Compound & Symmetry & Case & Method & Result & experiment \\
\hline
Y2BiO & P4/nmm & (111) surface & r2SCAN+rVV10 & workfunction 3.33 eV & - \\
Ca$_{4}$PtO$_{6}$ & #167 & (12$\bar{3}$2) facet & DFT (r2SCAN) & surface energy 1.31 J/m2 & - \\
Ca$_{4}$Ir$_{6}$O$_{19}$ & #197 & - & DFT (r2SCAN) & mass density 7.19 g/cm³; energy relative to the most stable decomposition products 36 meV per atom; cohesive energy per atom 5.15 eV per atom; electronic DOS g(E$_{F}$) 0.19 per eV per atom & - \\
Cs3(SeH)Se & P21/c & - & r2SCAN+rVV10 & mass density 4.21 g/cm³; energy relative to the most stable decomposition products 52 meV per atom; cohesive energy per atom 2.73 eV per atom & - \\
Ti15OsS32 & Cm & - & DFT (r2SCAN) & bulk modulus K 50 GPa & - \\
Cu$_{2}$B$_{2}$Se$_{3}$S & #5 & - & DD-RSH-CAM with spin-orbit coupling & calculated bandgap difference (lowest direct − fundamental, DD-RSH-CAM) 0.00 eV & - \\
Rb$_{2}$Pb$_{2}$Te$_{3}$ & #62 & (010) facet & r2SCAN+rVV10 & surface energy 0.30 J/m2 & - \\
BaCa$_{2}$RuO$_{5}$ & #71 & - & DFT (r2SCAN) & G-modulus 70 GPa; Young's modulus 178 GPa & - \\
Ti$_{3}$Zn$_{2}$N & #213 & (110) facet & r2SCAN+rVV10 & surface energy 2.36 J/m2 & - \\
GaAl$_{2}$N$_{3}$ & #8 & neutral N vacancy, N-rich & DFT (r2SCAN) & ΔE$_{f}$ 4.62 eV & - \\
Pr$_{24}$Mg$_{7}$Al & #123 & - & DFT (r2SCAN) & average volume per atom 32.2 Å^3/atom & - \\
delafossite cuprous chromite & - & - & r2SCAN+U, at 300 K with vibrations & r2SCAN+U volume at 300 K including vibrational effects 11.03 Å^3/atom & volume 10.91 Å³/atom (diffraction) \\
TbNi2Zn9 & I41/amd & - & DFT (r2SCAN) & formation energy per atom -0.30 eV per atom & - \\
V$_{4}$Cr$_{5}$ & #139 & - & DFT (r2SCAN) & average volume per atom 12.7 Å^3/atom & - \\
CuGaSeS & #24 & neutral Cu vacancy, Cu-rich & DFT (r2SCAN) & ΔE$_{f}$ 0.38 eV & - \\
Sc11Ga20TcO48 & F222 & - & DFT (r2SCAN) & mass density 5.33 g/cm³; energy relative to the most stable decomposition products 74 meV per atom; cohesive energy per atom 5.65 eV per atom & - \\